DFT results

With evGW0@r2SCAN, we obtain for CdZn3Se4 (R3m) (-2.4% biaxial strain in the (11-20) plane) a computed smallest valence-to-conduction band gap at the same k-point of 2.133 eV. Experimentally, CdZn3Se4 (alloy, F-43m) has a band gap of 2.46 eV (film, 15 K, photoluminescence). With GLLB-SC, we obtain for BeTe (F-43m) (+0.75% uniaxial strain along [001]) a computed smallest valence-to-conduction band gap at the same k-point of 4.903 eV. As measured, unstrained BeTe (F-43m) has a smallest direct gap of 4.1 eV (298 K). With r2SCAN+rVV10, we obtain for HgCN2 (P21/c) (+1.2% uniaxial strain along [001]) a computed smallest valence-to-conduction band gap at the same k-point of 2.415 eV. Calculations on CaH4O2Br2 (No. 12) with DSH yield a computed smallest valence-to-conduction band gap at the same k-point of 8.488 eV. Calculations on IrSnTe (No. 14) (under biaxial strain of -1.5% in the (001) plane) with hybrid DFT (HSE06) yield a computed smallest valence-to-conduction band gap at the same k-point of 0.964 eV. Calculations on YWN3 (R3c) (-3% uniaxial strain along [11-20], other dimensions held) with hybrid DFT (HSE06) yield a computed smallest valence-to-conduction band gap at the same k-point of 2.527 eV. Calculations on InGa4As2Sb3 (No. 160) with HISS (remark: doubtful) yield a computed smallest valence-to-conduction band gap at the same k-point of 0.441 eV. With rSCAN, we obtain for AuAlTe2 (No. 122) a computed smallest valence-to-conduction band gap at the same k-point of 0.731 eV.